Simulation summary

monoclinic CuAlSi2As4 (Pc, No. 7)
functional: Boltzmann equation in the hybrid HSE06
off-diagonal fraction κ_OD/κ_L at 300 K from phonon Boltzmann transport at the HSE06 level: 1.08 %
lattice thermal conductivity anisotropy ratio κ_max/κ_min at 300 K (BTE, HSE06): 1.09
lowest directional lattice thermal conductivity at 300 K from the Boltzmann transport equation with HSE06: 20.45 W/(m K)
average fractional linewidth Γ/ω at T = 300 K from the HSE06 phonon BTE: 0.53 %
HSE06 lattice thermal conductivity κ_lat at 300 K, averaged over x, y and z: 21.3 W/(m K)

tetragonal BaHfN2 (P4/nmm, No. 129)
functional: HSEsol
calculated minimum direct energy gap: 2.23 eV
calculated electronic band gap E_g with SOC included: 2.11 eV
density ρ: 8.18 g/cc
E_hull (compound itself excluded from the hull): -110 meV/atom
experimental value: smallest direct gap = 2.18 eV (298 K, diffuse reflectance), band gap = 2.17 eV (polycrystal, optical absorption edge)

Sc3ZrNb2N6 (Cmcm)
functional: anisotropic Eliashberg theory in PBEsol
superconducting transition temperature from anisotropic Eliashberg theory: 1.2 K

trigonal ZnInNS (P3m1, No. 156), temperature: 300, grain: 20
functional: Boltzmann equation in r2SCAN+rVV10
lattice thermal conductivity (κ_xx + κ_yy + κ_zz)/3 at 300 K (r2SCAN, BTE): 40.83 W/(m K)
lattice thermal conductivity along the least conductive direction at 300 K (BTE, r2SCAN): 30.50 W/(m K)
lattice thermal conductivity anisotropy ratio κ_max/κ_min at 300 K (BTE, r2SCAN): 1.51
average phonon linewidth-to-frequency ratio at 300 K from the Boltzmann transport equation with r2SCAN: 0.64 %
relative coherence contribution to the lattice thermal conductivity at 300 K (BTE, r2SCAN): 0.14 %
average lattice thermal conductivity at 300 K for a grain size of 20 nm (r2SCAN+rVV10): 6.03 W/(m K)

GeSe (Cmcm)
functional: r2SCAN+rVV10
bulk modulus: 29 GPa
experimental value: GeSe (Pnma): bulk modulus = 37.9 GPa

tetragonal Pd5Cu2In2 (100) (P4/mmm, No. 123)
functional: DFT (r2SCAN)
surface energy: 1.46 J m⁻²

trigonal LiAlGeSi6As2 (P3m1, No. 156)
functional: hybrid DFT (HSE06)
calculated minimum direct energy gap: 0.38 eV

triclinic Gd4Ti3O12 (P-1, No. 2)
functional: DFT (r2SCAN)
shear modulus G: 79 GPa
elastic modulus: 208 GPa

trigonal Y2TeS2 (P-3m1, No. 164)
functional: DFT (r2SCAN)
E_form: -2.15 eV per atom

orthorhombic PbBiO2Cl (Pnma, No. 62)
functional: r2SCAN+rVV10
shear modulus G: 26 GPa
elastic modulus: 69 GPa

ilmenite-type ZnSiO3
functional: G0W0 from r2SCAN, with spin-orbit coupling where it matters, averaged at 300 K, over all directions
⟨m_h*⟩ (G₀W₀): 2.00 m_e

spinel CdGa2O4, temperature: 300, bands: hse06, carriers: electrons, doping: 19
functional: AMSET (r2SCAN's bands fitted to HSE06's, with spin-orbit coupling)
n-type carrier mobility at 300 K computed with AMSET: 302 cm2/V·s
μ_e (AMSET, 300 K, second-best axis): 302 cm2/V·s
relative contribution of polar optical phonons to electron scattering in the pure crystal at 300 K: 97 %
intrinsic electron–polar-phonon scattering rate at 300 K: 21.7 per ps
AMSET carrier mobility at an n-type doping level of 10¹⁹ cm⁻³ and T = 300 K: 178 cm2/V·s
n-type electrical conductivity from AMSET at a carrier density of 10¹⁹ cm⁻³ and T = 300 K: 285 S/cm

cubic Ti8N7 (Fm-3m, No. 225)
functional: a calculation of the electrons' pair interaction (RPA screening on LDA's bands, with Morel-Anderson retardation)
μ* (ħω_ph = 25 meV): 0.16

orthorhombic Cu2Hg3SiS6 (P212121, No. 19)
functional: DFT (r2SCAN)
magnetic moment per atom: 0.00 μB/atom

monoclinic PbGeTe2 (Pm, No. 6)
functional: r2SCAN+rVV10
magnetic moment per atom: 0.00 μB/atom

orthorhombic Ca4MgS5 (Immm, No. 71)
functional: hybrid DFT (HSE06)
calculated band gap: 3.53 eV